r2SCAN+rVV10 predicts that the (110) surface of Zr2Pd (Fd-3m) has a surface formation energy of 2.0 J m⁻². RPBE gives Nb2Fe3Ir (10-10) (P6_3/mmc) (remark: on (10−10), with the saddle 0.04 eV below the gas) an activation barrier Ea for dissociating gaseous H2 on the surface, calculated with the RPBE functional of 0.00 eV. r2SCAN predicts that zircon scandium vanadate has a calculated band gap of 3.0 eV. In the lab, it shows an optical gap of 3.49 eV (77 K, lowest band of the luminescence excitation spectrum). r2SCAN gives an interstitial arsenic atom (As_i) in ZrNbC2 (R-3m) a change in total cell magnetisation on addition of one arsenic atom of 0.00 μ_B. PBEsol predicts that Zr4TiSiSb2 (I4/mcm) has a formation energy of -0.9 eV/atom. r2SCAN+rVV10 predicts that calcium carbide-III has a formation energy of -0.1 eV/atom. When CaC2 (α) is measured, the formation enthalpy is -62.8 kJ/mol, or -0.217 eV/atom (298 K). HSE06, as a correction to r2SCAN+rVV10 gives RbInO (100) (C2/m) an IP (HSE06) of 3.37 eV and an EA (HSE06) of 2.20 eV. r2SCAN predicts that Ba2Gd2O5 (P4mm) has a V/N of 19 Å3/atom. r2SCAN+rVV10 predicts that In23Se28 (Cm) has a modulus of elasticity in shear of 21 GPa and an elastic modulus of 53 GPa. r2SCAN predicts that Ba3Sc4O9 (R-3m) has a V/N of 14 Å3/atom. r2SCAN predicts that inverse perovskite Ca3TlN (111) has a surface formation energy of 0.9 J m⁻². r2SCAN predicts that spinel Y2CdSe4 has a calculated band gap of 1.1 eV. r2SCAN predicts that LaAgSb2 (102) (P4/nmm) has an electron work function of 3.8 eV. HSE06 predicts that Y4CuTe3 (Cmmm) has a net magnetic moment μ of 0.0 μ_B/atom. r2SCAN+rVV10 gives olivine Er2ZnS4 (remark: 4f moments left out) a net magnetic moment μ of 0.0 μ_B/atom. r2SCAN+rVV10 predicts that Te2O5 (P21) has an energy separation to the next conduction band at the CBM of 2.18 eV, a minimum VB1–VB2 splitting over states near the VBM of 0.20 eV, a smallest principal effective mass of holes of 2.15 m_e, a hole effective mass in the heaviest direction of 6.61 m_e, an abs(Ev↑ − Ev↓) of 0.00 eV and an energy separation between the highest and second-highest valence bands at the VBM k-point of 0.53 eV. r2SCAN gives Ni7GeSi16 (211) (Fm-3m) (nonmagnetic calculation) a surface formation energy of 1.0 J m⁻². r2SCAN predicts that Tl2CuNbS4 (Fddd) has a density ρ of 5.47 g/cc, an energy relative to competing phases of 6 meV/atom and an energy of cohesion of 4.05 eV/atom. r2SCAN+rVV10 gives Sr2SiSe4 (P2_1/c) an elongation of the equilibrium crystal habit of 1.1, a flatness of the equilibrium crystal habit of 1.13, a fraction of the Wulff shape covered by the predominant {hkl} family of 36 %, an average surface energy γ_avg of the Wulff particle of 0.43 J m⁻², a formation energy of a 5 nm nanoparticle of -1.516 eV/atom and a Wulff crystal sphericity of 0.886. HSE06 predicts that BaSnS3 (Pnma) has a calculated minimum direct energy gap of 1.96 eV and a calculated energy gap including spin-orbit interaction of 1.72 eV. r2SCAN gives Ba5As3 (P6_3/mcm) (remark: the magnetic order is undecided) a maximum local magnetic moment of 0.06 μ_B and a μ0M of 0.04 T. r2SCAN+U predicts that Ni16Sn15MoO48 (P1) (remark: the magnetic order is undecided) has a net magnetic moment μ of 0.2 μ_B/atom. r2SCAN gives a neutral Zn vacancy in Rb2Zn3S4 (Ibam) (Zn-rich) a defect formation enthalpy ΔHf of 3.5 eV. r2SCAN gives ilmenite-type zinc metatitanate a density ρ of 5.19 g/cc, an energy relative to competing phases of 8 meV/atom and an energy of cohesion of 5.57 eV/atom. Measurements on it find a density of 5.16 g/cm³.